Simulation summary

MgPbSeTe (space group R3m), neutral Cu interstitial, 28-atom cell by HSE06 → highest spin magnetic moment among all atomic sites 0.074 μB
alpha-PbO2-type GeO₂ (space group Pbcn) by GGA-PBEsol → lattice constant a 4.328 Å, b-axis length 5.349 Å, unit-cell edge length c 4.793 Å
CrOCl, Se substituting for Cl in a sheet, 25% Se by PBE+U (remark: doubtful) → IP 5.99 eV
AgCu4Al5 (space group Cm) by GGA-PBE → density of states within about 0.4 eV of the Fermi energy 0.200 states/eV per atom
Cd₃Zn₃S₄Se₂ (space group P3m1), Bi(Cd) defect (site 2 of 3), 1 of 9 replaced by GGA-PBEsol (remark: doubtful: the moment doesn't fit the electron count, so bands are partly filled on this k-mesh) → net magnetic moment of the simulation cell (spin only) 0.778 μB, highest spin magnetic moment among all atomic sites 0.163 μB
HfMoN₂O₂ (space group C2/m), (001) surface, 13.0-Å-thick slab by WC → IP 7.03 eV
CdO (space group F4̄3m) by rSCAN (remark: doubtful: the gap is so narrow that the bands may be crossed or inverted) → calculated band gap 0.04 eV [lab value: CdO (Fm-3m): optical gap = 2.1 eV (mostly optical values, may exceed electronic gap)]
GeSiO4 (space group P2/c), (001) surface, 9.3 Å film by GGA-PBEsol → electron affinity χ 3.97 eV
Ti₂Ga (space group P6₃/mmc), Zn(Ga) defect, 1 of 12 replaced by r²SCAN → lattice constant a 4.502 Å, unit-cell edge length c 5.455 Å, avg. dopant–NN distance (11 neighbors) 2.809 Å, change in cell volume per atom 0.000 %
Ga₅N₂As₃ (space group Cm), neutral Va(As) defect (site 1 of 2), pure-element reservoirs, 30-atom supercell by r²SCAN → ΔEf 2.23 eV
body-centered cubic K, (001) surface, 5.2-Å-thick slab by GGA-PBEsol → surface energy γ 0.13 J m-2 [lab value: K (bcc, Im-3m): mean surface energy = 0.149 J/m²]
NbPS (space group Immm), (001) surface, 5.9-Å-thick slab by LDA (remark: doubtful: it includes the strain energy of another functional's geometry) → surface energy γ 1.69 J m-2
wurtzite GaAs (space group P6₃mc) by GGA-PBEsol → cell volume per atom 23.0 Å³ per atom [lab value: GaAs (F-43m): volume = 22.59 Å³/atom (diffraction)]
Ni₂CuSn (space group Amm2), Ga(Sn) defect (site 1 of 2), 1 of 8 replaced by r²SCAN → density of states within about 0.4 eV of the Fermi energy 0.572 states/eV per atom
In, thin (111)-oriented layer, about 9 Å thick, with antimony in place of the outermost indium by r²SCAN (remark: doubtful) → work function 4.08 eV
orthorhombic NiGe, (100) surface, 5.3-Å-thick slab by PW91 (remark: doubtful: it includes the strain energy of another functional's geometry) → surface energy γ 1.49 J m-2